DFT results

| compound | symmetry | system | theory | remark | computed Eg (direct) [eV] | observed |
|---|---|---|---|---|---|---|
| CdI2 (cadmium(II) iodide) | - | 2D sheet, ε_biax = +1.5% in plane | HSE06@PBE | - | 3.631 | - |
| GeSi2 | C2/m | biaxially strained by +3% in the (001) plane | hybrid DFT (HSE06) | - | 1.498 | - |
| Cu3VO4 (copper(I) orthovanadate) | I-42m | - | DFT (r2SCAN) | - | 0.555 | optical gap = 1.17 eV (roughly, at an unstated temperature, by diffuse reflectance, on a powder) |
| NaO (disodium peroxide) | P-62m | - | GW (G0W0 from PBEsol) | - | 5.414 | - |
| YSc2N3 | I4/mmm | (001) biaxial strain, ε∥ = +2.4%, ε⊥ = 0 | rev-vdW-DF2 | doubtful: the gap is so narrow that the bands may be crossed or inverted | 0.376 | - |
| SnGeO4 | Cmmm | uniaxial strain ∥ [100]: +1.5% | DFT (PBE) | - | 0.904 | - |
| spinel dimagnesium silicate | - | sheared by +3.6% between the [001] and [110] axes | HSE06+D3(BJ) | - | 6.547 | unstrained Mg2SiO4 (forsterite, Pnma): band gap = 8.7 eV (300 K, normal-incidence specular reflectance) |
| Pb3Zr2TiO9 | Amm2 | biaxially strained by -4.5% in the (100) plane | r2SCAN0 | doubtful: the step to a band edge, which was taken from another method's bands, may not hold here | 4.871 | - |